DFT results

Task: estimate the r²SCAN result for MgGaAlSeSTe₂ (space group P1) (ε_biax = +0.5% in the (010) plane) (remark: without LO-TO splitting).
Answer: top optical phonon 401 cm⁻¹

Task: estimate the PET-OMat-S (machine-learned potential) result for CdSrICl₃ (space group R3m) (remark: doubtful: it relaxed to a cell whose proportions differ from the given one's by over 8%; without LO-TO splitting).
Answer: top optical phonon 214 cm⁻¹

Q: What does r²SCAN give for HgMoO₄ (space group C2/c) (uniaxial [100] strain of +1.6%) (remark: without LO-TO splitting)?
A: The top optical phonon is 926 cm⁻¹.

Q: What does PBEsol give for Sb₂ScAlO₆ (space group R3m) ([11̄00], [0001] shear strain component = +2.25%) (remark: without LO-TO splitting)?
A: The top optical phonon is 746 cm⁻¹.

Q: What does rVV10 give for 3R-InSe (uniaxial [11̄00] strain of -1%) (remark: without LO-TO splitting)?
A: The top optical phonon is 212 cm⁻¹.
In experiments on unstrained InSe (γ (3R), R3m), the highest zone-centre phonon is 225 cm⁻¹ (single crystal, A1 nonpolar mode, Raman scattering).

Task: estimate the r²SCAN result for SrAl₂O₄ (space group Pnma) (remark: without LO-TO splitting).
Answer: top optical phonon 775 cm⁻¹

Q: What does r²SCAN give for BaZrO3 (space group C2221) (on the lattice of BaTiO3) (remark: without LO-TO splitting)?
A: The top optical phonon is 974 cm⁻¹.
Experimentally, unstrained BaZrO3 (cubic perovskite, Pm-3m) has a highest zone-centre phonon of 516 cm⁻¹ (single crystal, infrared reflectivity with Kramers-Kronig analysis).

Q: What does r²SCAN give for Ta2Nb2Ru (space group I4/mmm) (remark: without LO-TO splitting)?
A: The top optical phonon is 257 cm⁻¹.

Q: What does MACE-MPA-0 (machine-learned potential) give for Mg₃Cd₃Se₅Te (space group P3m1) (uniaxial [0001] strain of -0.8%) (remark: without LO-TO splitting)?
A: The top optical phonon is 286 cm⁻¹.

Task: estimate the PBEsol result for Mg₆SeTe₅ (space group R3) (remark: without LO-TO splitting).
Answer: top optical phonon 276 cm⁻¹

Task: estimate the PBEsol result for NaSrHgBi (space group F4̄3m) (remark: without LO-TO splitting).
Answer: top optical phonon 138 cm⁻¹

Q: What does MACE-MPA-0 (machine-learned potential) give for TaNbAs4 (space group Cm) (-1.5% uniaxial strain along [001]) (remark: without LO-TO splitting)?
A: The top optical phonon is 262 cm⁻¹.